Formula, Symmetry, System, Method, Remark, Result, measured
SiTeH2, P4/mmm, -, SCAN, -, formation energy 0.29 eV/atom, -
BFe4Gd, "P6/mmm, #191", -, PBE+U, -, lattice constant a 5.091 Å; lattice constant c 7.040 Å, -
NbPtRu5Ta, "Pmm2, #25", -1% (001) biaxial strain, PBE, -, volume 14.7 Å³/atom, -
Al2N4ScY, "Pm, #6", -, PET-MAD-S 1.6 (machine-learned potential), -, shear modulus (Hill average) 56.39 GPa; Young's modulus (Hill average) 151.0 GPa, -
BrHg2P, "R3m, #160", +1.5% (0001) biaxial strain, PBE+D3(BJ), -, computed band gap 0.00 eV, -
Ni2SbTi, "P6_3/mmc, #194", in the HfNi2Sb lattice, PBEsol, -, density of states within about 0.2 eV of the Fermi level 0.837 states/eV per atom, -
Al2CaHfO6, "R32, #155", under 2.5 GPa, PBE, -, volume 10.0 Å³/atom, -
GaInO3, "R32, #155", -0.75% (0001) biaxial strain, PBE, doubtful, hole mass (harmonic mean over directions) 2.268 m_e, -
Na2OSe, "P6_3mc, #186", -, PBE, -, formation energy -0.89 eV/atom, -
B2NP, "P-3m1, #164", -, LDA, -, formation energy -0.34 eV/atom, -
CoFe2Ni5, "Pmmm, #47", "-2.4% (100) biaxial strain, out-of-plane dimension fixed", PBEsol, -, mean distance to the nearest neighbour 2.409 Å; shortest distance from Fe to its first shell of neighbours 2.402 Å; longest distance from Fe to its first shell of neighbours 2.443 Å, -
Ni3Cu3Sn2, R3m, at 4.5 GPa, MACE-MPA-0 (machine-learned potential), -, volume 13.2 Å³/atom, -
CoNiSi4, "R-3m, #166", "ε_[0001] = +3%, uniaxial", PBEsol, doubtful, "uniaxial stress, positive in tension 6.995 GPa", -
CuInTb, "P-62m, #189", -2.25% (0001) biaxial strain, PET-OMat-S (machine-learned potential), -, "energy relative to the unstrained cell 6.752 meV/atom; mean in-plane stress, positive in tension -1.927 GPa", -
MoS3SeW, "P3m1, #156", +1% (0001) biaxial strain, PBEsol, -, computed band gap 0.70 eV, -
Re2SSe3, "P3m1, #156", -, PBE+D3(BJ), -, elastic constant C33 68.65 GPa; elastic constant C44 21.09 GPa; Poisson's ratio (Hill average) 0.217, -
Cd2MgO4Zn, "Cmc2_1, #36", -2.4% (010) biaxial strain, PBEsol, -, "energy relative to the unstrained cell 6.045 meV/atom; mean in-plane stress, positive in tension -2.730 GPa", -
As3In5P2, "Imm2, #44", -1% (010) biaxial strain, GFN1-xTB (tight binding), -, "energy relative to the unstrained cell 1.455 meV/atom; mean in-plane stress, positive in tension -0.839 GPa", -
FeB-type NiY, "Pnma, #62", under 2.5 GPa, PET-OMAD-S (machine-learned potential), -, volume 18.7 Å³/atom, NiY (Pnma) at ambient pressure: volume 20.34 Å³/atom (diffraction)
Cr3Te, "Fm-3m, #225", -, PET-OMat-S (machine-learned potential), -, shear modulus (Hill average) 51.20 GPa; Young's modulus (Hill average) 136.5 GPa; elastic constant C11 197.4 GPa; elastic constant C12 105.8 GPa; elastic constant C44 55.14 GPa; Poisson's ratio (Hill average) 0.333, -
AsNb4P3, "C2, #5", +2.4% (001) biaxial strain, PET-OMat-S (machine-learned potential), -, volume 17.2 Å³/atom, -
HfPtSi2, Pmn21, +1.5% biaxial strain in the (100) plane, PBE, -, "density of states within about 0.2 eV of the Fermi level 0.292 states/eV per atom; energy relative to the unstrained cell 4.105 meV/atom; mean in-plane stress, positive in tension 2.701 GPa", -
HfMoS2Te2, "P3m1, #156", -, rev-vdW-DF2, -, lattice constant a 3.492 Å; lattice constant c 13.24 Å; density 7.052 g/cm³; mean distance to the nearest neighbour 2.596 Å; shortest distance from Hf to its first shell of neighbours 2.495 Å; longest distance from Hf to its first shell of neighbours 2.495 Å, -
NbO4Sc, "Cmmm, #65", -, PBEsol, -, volume 11.8 Å³/atom, -
AuLi7O4, R-3m, at 16 GPa, PBE0@PBE, -, computed smallest direct gap 5.553 eV, -
SSeSn2Te2, "Cm, #8", -, r2SCAN+rVV10, -, density of states within about 0.4 eV of the Fermi level 0.379 states/eV per atom, -
Al3La2O9Y, "P-3m1, #164", "ε_[11-20] = -0.8%, uniaxial", PBE, -, electron effective mass 0.54 m_e, -
O3S3Sb4, "C2, #5", -, HSE06@PBE, -, computed band gap 2.34 eV, -
C2SiTi, "P6_3mc, #186", -, PBEsol, -, bulk modulus 188 GPa, -
ScInN2, Pm, +1.5% uniaxial strain along [100], PBEsol, -, "energy relative to the unstrained cell 2.412 meV/atom; uniaxial stress, positive in tension 4.463 GPa", -
Al2GaN3, "P-3m1, #164", +1.2% (0001) biaxial strain, HSE06@PBE, -, computed band gap 3.12 eV, "Al2GaN3 (alloy, P63mc): band gap 4.87 eV (film, optical transmittance and reflectance)"
tetragonal CaO3Ti, "I4/mcm, #140", "ε_[110] = -1%, uniaxial", r2SCAN, -, mean transverse strain 0.199 %, -